With PBEsol, we obtain for Fe2P-type Pt₂Ge (+2.25% uniaxial strain along [1-100]) a theoretical bandgap of 0.0 eV.
With PBE, we obtain for GaIn₂P₃ [Imm2] (-0.8% uniaxial strain along [010]) a theoretical bandgap of 1.0 eV.
With PBE, we obtain for Al₃Cu₂Pt [P4/mmm] (+2.25% shear strain between [001] and [100]) a theoretical bandgap of 0.0 eV.
With HSE06@PBE, we obtain for GaAl3N4 [P3m1] (-1.5% biaxial strain in the (0001) plane, other dimensions held) a theoretical bandgap of 4.9 eV. Measurements on Al0.75Ga0.25N (alloy, wurtzite, P63mc) find a band gap of 5.25 eV (film, 300 K, deep-UV photoluminescence).
Calculations on CZTSe (Cu₂ZnSnSe₄) [I4̄2m] (at 8 GPa) with PBE yield a theoretical bandgap of 0.0 eV. Measurements on Cu2ZnSnSe4 (I-4) at ambient pressure find a band gap of 1.0 eV (direct).
Calculations on MgAl2ZrO6 [R32] (at 3 GPa) with HSE06@PBE yield a theoretical bandgap of 5.7 eV.
Calculations on ordered Sc₀.₅Al₀.₅N [R3̄m] with LDA yield a theoretical bandgap of 0.4 eV.
Calculations on AgRhBaAs₂ [I4̄m2] (+3% biaxial strain in the (001) plane) with SCAN yield a theoretical bandgap of 0.0 eV.
With LDA, we obtain for molybdenum mononitride (MoN) [P6₃/mmc] (+0.8% biaxial strain in the (10-10) plane) a theoretical bandgap of 0.0 eV. Experiment gives unstrained MoN (phase not stated) a band gap of 0 eV (a metal, no gap).
With AM05, we obtain for ZnBeS₂ [R3m] (+3% biaxial strain in the (0001) plane, other dimensions held) a theoretical bandgap of 3.1 eV.
With PBE, we obtain for NiAs-type titanium monosulfide (+1.5% uniaxial strain along [11-20]) a theoretical bandgap of 0.0 eV.
Calculations on ideal beta-cristobalite GeO2 [Fd-3m] with GW (G0W0@LDA) yield a theoretical bandgap of 6.3 eV. Experiment gives GeO2 (rutile, P42/mnm) a band gap of 4.68 eV.